Compound & Symmetry & System & Method & Remark & Result & experiment \\
\hline
SnGeSSe & Pmmn & (100) surface, 9.9 Å film & SG4 & doubtful & work function 4.1 eV & - \\
alpha-MnSO4 & - & - & BLYP+U & - & largest spin moment on one atom 4.667 μB & ordered moment 4.8 μB (for Mn, 4.2 K, neutron powder diffraction) \\
Pb4SnSSe4 & C2/m & - & DFT-r2SCAN & - & lattice constant a 14.32 Å; lattice constant b 4.317 Å; lattice constant c 10.58 Å; density 7.559 g/cm³; mean distance to the nearest neighbour 3.013 Å; β of the conventional cell 119.5 ° & - \\
ZrIBr2 & Amm2 & Te substituting for I, 1 in 8 & r2SCAN+D3(BJ) & - & lattice constant a 6.339 Å; lattice constant b 12.46 Å; lattice constant c 6.903 Å; mean distance from the doped site to its 2 nearest neighbours 2.776 Å; change in volume per atom -1.032 % & - \\
La3RhNi2Sn3 intermetallic & P-62m & (10-10) slab, 6.4 Å thin film & DFT-r2SCAN & - & mean distance to the nearest neighbour 2.746 Å; distance between the film's outermost nuclei 5.086 Å; shortest distance between two atoms 2.597 Å & - \\
BiAs7Se12 & Pm & - & DFT-PBEsol & doubtful: the cell and its end members may not have kept one structure & energy of mixing from Bi2Se3 and As2Se3 in the Pnma structure 9.901 meV/atom & - \\
Ni8Cu & I4/mmm & - & PET-OMat-S (machine-learned potential) & - & shear modulus (Hill average) 86.00 GPa; Young's modulus (Hill average) 225.5 GPa; elastic constant C11 338.2 GPa; elastic constant C12 94.07 GPa; elastic constant C13 164.6 GPa; elastic constant C33 266.1 GPa & - \\
yttrium silicide (YSi3) & I4/mmm & cadmium substituting for yttrium (site 2 of 2), on 1 of 8 sublattice sites & DFT-r2SCAN & - & lattice constant a 7.217 Å; lattice constant c 10.88 Å; mean distance from the doped site to its 12 nearest neighbours 3.126 Å; change in volume per atom 0.360 % & - \\
La3Pd2Sn4 intermetallic & C2/m & (010) slab, 9.4 Å thin film & DFT-HSE06 & - & density of states within about 0.2 eV of the Fermi level 0.454 states/eV per atom & - \\
Ti4VPd3 intermetallic & P4/mmm & (110) slab, 10.2 Å thin film & GAM & doubtful: it includes the strain energy of another functional's geometry & surface energy 2.0 J/m2 & - \\
Li2MnTeO6 & C2 & neutral Te-on-Li antisite (6-fold site), 30-atom cell & DFT-PBEsol & - & net spin moment of the cell 10 μB; largest spin moment on one atom 3.109 μB & - \\
RbClF & I4/mmm & (100) slab, 7.9 Å thin film & rSCAN & - & electron affinity 2.7 eV & - \\